Calculations on Ni3Sb [P63/mmc] with MACE-MPA-0 (machine-learned potential) yield a cell volume per atom of 12.9 Å^3/atom. Experimentally, Ni3Sb (Pmmn) has a volume of 13.02 Å³/atom (diffraction). With HISS, we obtain for Al2GaV3Zn6 [C2/m] (at a pressure of 6 GPa) a cell volume per atom of 13.2 Å^3/atom. With MS-PBEl, we obtain for AgSi [Immm] a cell volume per atom of 17.4 Å^3/atom. With DFT (PBEsol), we obtain for Sc3Ga [Pm-3m] a cell volume per atom of 20.2 Å^3/atom. Calculations on ordered In0.5Al0.5P0.75Sb0.25 [R3m] (biaxially strained by -1% in the (11-20) plane) with DFT (r2SCAN) yield a cell volume per atom of 24.9 Å^3/atom. With BLYP, we obtain for Ca4OS3 [Pmn21] a cell volume per atom of 26.6 Å^3/atom. Calculations on ordered Hf2Te0.5S0.5 [Amm2] with DFT (r2SCAN) yield a cell volume per atom of 21.4 Å^3/atom. Calculations on Al2PtZr6 [P-62m] with hybrid DFT (HSE06) yield a cell volume per atom of 20.9 Å^3/atom. Calculations on Zr2NbAu [P4/mmm] with hybrid DFT (HSE06) yield a cell volume per atom of 20.0 Å^3/atom. With rVV10, we obtain for AuClS [P-1] a cell volume per atom of 24.4 Å^3/atom. Calculations on GeF3 [Fm-3m] with DFT (PBEsol) yield a cell volume per atom of 16.3 Å^3/atom. Calculations on Cd2HgSeTe2 [C2] with PET-OMAD-S (machine-learned potential) yield a cell volume per atom of 28.2 Å^3/atom. Calculations on ordered Mg0.5Zn0.5S0.75Se0.25 [Pm] ([010] axis strained uniaxially by +1.6%) with PET-MAD-S 1.6 (machine-learned potential) yield a cell volume per atom of 22.1 Å^3/atom. Calculations on ordered Ag2AuTa0.5Nb0.5S4 [P-4m2] (biaxially strained by -2% in the (001) plane) with DFT (PBEsol) yield a cell volume per atom of 25.0 Å^3/atom. With MACE-MPA-0 (machine-learned potential), we obtain for Ba2NbO6Sn [Fm-3m] a cell volume per atom of 14.9 Å^3/atom. With MACE-MPA-0 (machine-learned potential), we obtain for OTa6 [C2/m] (at a pressure of 15 GPa) a cell volume per atom of 15.9 Å^3/atom. With DFT (r2SCAN), we obtain for B4 MgSe ([11-20] axis strained uniaxially by +0.75%) a cell volume per atom of 26.2 Å^3/atom. Calculations on Al3MoNbTi3 [P4mm] with SevenNet-l3i5 (machine-learned potential) (remark: doubtful: it relaxed to a cell whose proportions differ from the given one's by over 8%) yield a cell volume per atom of 16.4 Å^3/atom. Calculations on C40 TaGe2 [P6422] with DFT (PBEsol) yield a cell volume per atom of 15.8 Å^3/atom. Experimentally, it has a volume of 15.79 Å³/atom (diffraction). With rev-vdW-DF2, we obtain for C2La2Pb3SiW4 [I4mm] a cell volume per atom of 20.0 Å^3/atom. Calculations on AgAuSn [F-43m] with DFT (r2SCAN) yield a cell volume per atom of 22.3 Å^3/atom. With r2SCAN+D3(BJ), we obtain for zincblende BeS a cell volume per atom of 14.3 Å^3/atom. Calculations on delta1-MoN with DFT-LDA yield a cell volume per atom of 9.8 Å^3/atom. Experimentally, MoN (P63mc) has a volume of 10.01 Å³/atom (diffraction). Calculations on Ag2Au3 [C2/m] (biaxially strained by +2.4% in the (001) plane) with hybrid DFT (HSE06) yield a cell volume per atom of 17.9 Å^3/atom. Calculations on ordered CdSn0.5Si0.5P2 [I-42m] with DFT (r2SCAN) yield a cell volume per atom of 23.3 Å^3/atom. With DFT-LDA, we obtain for CaS2Y [P4/mmm] a cell volume per atom of 20.4 Å^3/atom. Calculations on CsI6LaRb2 [R3] with hybrid DFT (HSE06) yield a cell volume per atom of 57.6 Å^3/atom. With DFT (r2SCAN), we obtain for ordered Cs0.75K0.25Au [Pm-3m] a cell volume per atom of 45.8 Å^3/atom. With DFT (r2SCAN), we obtain for Na4Ca4As3P [P-43m] a cell volume per atom of 27.1 Å^3/atom. Calculations on Ga3Al2P2Sb3 [R3m] (+0.5% biaxial strain in the (0001) plane) with DFT (r2SCAN) yield a cell volume per atom of 25.5 Å^3/atom. Calculations on CuInNi2 [P4/mmm] with vdW-DF-cx yield a cell volume per atom of 13.1 Å^3/atom. With PET-OMAD-S (machine-learned potential), we obtain for Sc7Ti [P-6m2] a cell volume per atom of 22.5 Å^3/atom.